crystal, symmetry, case, functional, remark, result, observed
ZrHf2Si3O12, P1, -, revPBE, -, electron effective mass 1.81 electron masses, -
AlInLi2S4, I-4, "gallium on the indium site, 1/4 substitution", PBE, -, substitution energy -0.26 eV, -
Be5ZnO6, Cm, "neutral Be vacancy (site 5 of 5), 36-atom cell", PBE0+D4, -, calculated widest gap near the Fermi level 5.762 eV; calculated gap between filled and empty levels 0.000 eV; net spin moment of the cell 2 μB; largest spin moment on one atom 0.349 μB, -
VCd2AsO7, Cm, "neutral interstitial hydrogen, 33-atom supercell, referenced to the pure elements", LDA, -, formation energy 0.12 eV, -
Al3Cu, P-3m1, -, PBEsol, -, density of states within about 0.2 eV of the Fermi level 0.327 states/eV per atom; mean Fermi velocity 10.02 10⁵ m/s, -
Rb2Pd3Se4, Fddd, -, r2SCAN, -, volume 27.4 Å³ per atom, -
Ba6SiGeO10, I-42m, -, SCAN, doubtful: it includes the strain energy of another functional's geometry, formation energy -3.01 eV per atom, -
NiSi, Pmmn, -, r2SCAN, -, density of states within about 0.4 eV of the Fermi level 0.253 states/eV per atom, -
(001) B1 PbTe surface, -, 6.4 Å slab, WC, -, electron affinity 3.31 eV, "PbTe (cubic, Fm-3m): electron affinity = 4.6 eV (298 K)"
(11-20) Na3Cl2Br surface, P-6m2, 8.0 Å slab, PBE+D3(BJ), doubtful: it includes the strain energy of another functional's geometry, surface energy 0.38 J/m², -
NbN, -, "(10-10)-oriented slab, thickness ~10 Å, Mo replacing the outermost Nb atoms", PBEsol, -, mean distance to the nearest neighbour 2.145 Å; height between the outermost atoms 8.838 Å; distance from a replaced site to the nearest atom of the rest of the film 2.100 Å, -
ZnCdMgO3, P3m1, "neutral oxygen vacancy (next to 3 Mg and 1 Zn), supercell of 36 atoms", r²SCAN+D3(BJ), -, calculated gap between filled and empty levels 0.148 eV, -
SnSi2Ge3, Cm, "neutral Sn-on-Si antisite (next to 2 Ge, 1 Si and 1 Sn), 36-atom cell, from the pure elements", PBEsol, -, formation energy 0.23 eV, -
NiAs-type SnCu, P63/mmc, "(10-10) surface, 14.2 Å film", PBEsol, -, work function 4.36 eV, -
NbScLaNaO6, C2/m, "calcium on the lanthanum site, 1/4 substitution", PET-OMat-S (machine-learned potential), "doubtful: the cells may differ in a second way, such as a distortion that only some of them made, so their differences needn't come from the stated change", substitution energy 2.90 eV, -
TaGaSr2O6, I4/m, -, LDA, -, volume 11.9 Å³ per atom, "volume = 12.27 Å³/atom (298 K, diffraction)"